First-principles data

## GaNb2TaB4 (P-6m2, hexagonal)
PBEsol results
magnetization M: 0.0 μB per atom

## Pt2PdZnO6 (Cmmm, orthorhombic)
PBEsol, Reuss's bound at 300 K results
Reuss lower bound on the bulk modulus at T = 300 K from GGA-PBEsol: 206 GPa

## Cd2P2Se6 (R-3, rhombohedral)
r2SCAN+rVV10 results
computed Kane energy at the minimum direct band gap: 0.00 eV

## AlCo2Ge2 (P-3m1, trigonal), compare: unasked
BEEF-vdW results
BEEF-vdW formation energy: -0.222 eV per atom
formation energy uncertainty from the BEEF-vdW ensemble: 0.081 eV per atom

## scheelite-type VSmO4
r2SCAN results
static relative permittivity: 15
lab value: VSmO4 (I41/amd): static permittivity = 11.7 (polycrystal, 96% dense, microwave dielectric measurement)

## sulvanite TaCu3S4
r2SCAN results
DOS effective mass of electrons m_de: 2.929 m0
electron effective mass in the lightest direction: 1.272 m0
electron effective mass in the heaviest direction: 1.272 m0
CB to CB+1 separation ΔE at the CBM k-point: 0.70 eV
hole DOS mass: 2.467 m0
hole effective mass in the lightest direction: 1.022 m0

## PbAgSF (P4/nmm, tetragonal)
r2SCAN+rVV10 results
enthalpy of formation: -1.2 eV per atom

## NaTlO2 (R-3m)
r2SCAN results
DOS effective mass of electrons m_de: 0.26 m0
electron effective mass in the lightest direction: 0.26 m0
electron effective mass in the heaviest direction: 0.29 m0
CB to CB+1 separation ΔE at the CBM k-point: 4.82 eV
hole DOS mass: 5.33 m0
hole effective mass in the lightest direction: 2.06 m0